Computed values

- zirconium tin carbide MAX phase: PBE+D3 lattice constant a 3.336 Å, c lattice constant 14.617 Å [expt.: a = 3.358, c = 14.57 Å (211 MAX phase)]
- AgHf (P4/nmm): r2SCAN0 lattice constant a 3.430 Å, c lattice constant 6.592 Å
- Fe2MnSi (Fm-3m): rVV10 lattice constant a 5.609 Å [expt.: a = 5.663 Å (L21, 298 K)]
- beta-silver molybdate: PBE0 lattice constant a 9.381 Å [expt.: a = 9.26 Å (spinel)]
- CsCl-type AlSc: PBE0 lattice constant a 3.360 Å [expt.: a = 3.388 Å]
- Cs2SnI6 (Fm-3m): B3LYP lattice constant a 12.342 Å [expt.: a = 11.534 Å (10 K, time-of-flight neutron powder diffraction)]
- C12A7 (I4̄): vdW-DF3-opt2 lattice constant a 12.024 Å, c lattice constant 11.922 Å
- AlZr₃ (Pm3̄m): r2SCAN+D3 lattice constant a 4.351 Å [expt.: a = 4.372 Å (Cu3Au type)]
- erbium chloride (C2/m): r2SCAN0 lattice constant a 6.824 Å, b 11.788 Å, c lattice constant 6.581 Å, beta 109.66 degrees
- half-Heusler titanium nickel tin (F4̄3m): revPBE+D3 lattice constant a 5.851 Å [expt.: a = 5.931 Å (half-Heusler, synchrotron powder XRD)]
- zinc-blende boron phosphide (F4̄3m): revTPSS lattice constant a 4.529 Å [expt.: a = 4.538 Å (sphalerite, 298 K, low-temperature form)]
- beta-AgI (P63mc): vdW-DF-cx lattice constant a 4.589 Å, c lattice constant 7.506 Å [expt.: a = 4.599, c = 7.524 Å (wurtzite, 298 K)]